crystal, space group, method, gap slope with pressure [meV/GPa], calculated gap slope with log volume [eV], calculated least direct gap slope with log volume [eV], hydrostatic bulk modulus [GPa], observed
NbN, "I41md, #109", r2SCAN meta-GGA, -3.8, 1.27, -0.58, 331, "NbN (hexagonal epsilon-NbN, P63/mmc): bulk modulus = 373.3 GPa (ceramic, 300 K, ultrasonic interferometry)"